Q: What does DD-PBE0 give for LaSiNbO6 (space group P-31c)?
A: The calculated minimum direct band gap is 5.495 eV.

Q: What does HSE06+D3 give for C12H7NO3 (space group P-1) (at 3 GPa)?
A: The calculated minimum direct band gap is 2.755 eV.

Q: What does M05 give for ZnPbHg6Se8 (space group Pm)?
A: The calculated minimum direct band gap is 2.090 eV.

Q: What does B1WC give for CdZn7Te8 (space group P3m1)?
A: The calculated minimum direct band gap is 1.849 eV.

Q: What does DFT (r2SCAN) give for Mg$_2$PbZnTe$_4$ (magnesium lead zinc telluride) (space group Pm)?
A: The calculated minimum direct band gap is 1.812 eV.

Task: estimate the hybrid DFT (HSE06) result for Cs$_2$Rb$_2$KCuSb$_2$ (space group R-3m) (+1% (10-10) biaxial strain).
Answer: calculated minimum direct band gap 1.384 eV, strain energy E$_s$ 0.712 meV per atom and avg. in-plane stress (+ = tension) 0.253 GPa

Task: estimate the hybrid DFT (HSE06) result for LiCuIn$_2$Se$_2$S$_2$ (space group C2).
Answer: calculated minimum direct band gap 1.825 eV and hole effective mass (harmonic mean over directions) 0.449 m_0

Q: What does TASK give for B$_2$PSb (space group I-42d) (with the lattice vectors of B$_2$PAs)?
A: The calculated minimum direct band gap is 1.131 eV.

Q: What does M06-HF give for CuHg2AlSe4 (space group Cm)?
A: The calculated minimum direct band gap is 5.691 eV.

Q: What does HSE06+D3 give for C$_{14}$H$_{24}$Si$_2$ (space group C2/m)?
A: The calculated minimum direct band gap is 5.778 eV and the hole effective mass (harmonic mean over directions) is 2.959 m_0.

Task: estimate the DFT (r2SCAN) result for LaLuAl$_2$O$_6$ (lanthanum lutetium aluminum oxide) (space group P-3m1) (5 GPa).
Answer: calculated minimum direct band gap 4.514 eV

Q: What does hybrid DFT (HSE06) give for AgCuZnGeTe$_4$ (space group I-4) (-2% (001) biaxial strain) (remark: doubtful)?
A: The calculated minimum direct band gap is 0.384 eV.

Task: estimate the DFT (r2SCAN) result for Au3PSe4 (space group Pmn21).
Answer: calculated minimum direct band gap 0.762 eV

Q: What does LC-ωPBE give for Ag2CdSiS4 (space group I-42m)?
A: The calculated minimum direct band gap is 7.181 eV.
In the lab, Ag2CdSiS4 (Pmn21) shows a band gap of 2.56 eV (powder, diffuse reflectance).

Task: estimate the DD-RSH-CAM result for Al2SSeTe (space group Cm).
Answer: calculated minimum direct band gap 2.525 eV

Task: estimate the vdW-DF-C09 result for SnSbF$_5$ (space group P1) (with the lattice vectors of GeSbF$_5$).
Answer: calculated minimum direct band gap 3.994 eV

Task: estimate the DFT (LDA) result for Ba$_2$La$_2$O$_5$ (barium lanthanum oxide) (space group P4/mmm).
Answer: calculated minimum direct band gap 1.792 eV

Q: What does GW (G0W0 from r2SCAN) give for CuAgSbO$_3$ (space group Pc) (with the lattice vectors of CuAgBiO$_3$)?
A: The calculated minimum direct band gap is 1.837 eV.

Task: estimate the SOGGA11 result for Lu$_2$InGa$_2$N$_5$ (lutetium indium gallium nitride) (space group I4mm).
Answer: calculated minimum direct band gap 0.654 eV

Q: What does GW (G0W0 from PBE) give for calcite-type InBO$_3$ (+2% [1-100] uniaxial strain)?
A: The calculated minimum direct band gap is 5.142 eV.

Q: What does DD-r2SCANH give for SrMoTeO$_6$ (space group P312)?
A: The calculated minimum direct band gap is 2.028 eV.

Task: estimate the DFT (LDA) result for HBr phase III (space group Cmc2$_1$).
Answer: calculated minimum direct band gap 4.242 eV

Task: estimate the DFT (r2SCAN) result for SrCaPb (space group Pnma) (+2.4% shear strain between [010] and [001]).
Answer: calculated minimum direct band gap 0.596 eV

Task: estimate the B3LYP result for AgCuHgGeTe$_4$ (space group I-4) (+1.6% [110] uniaxial strain).
Answer: calculated minimum direct band gap 0.422 eV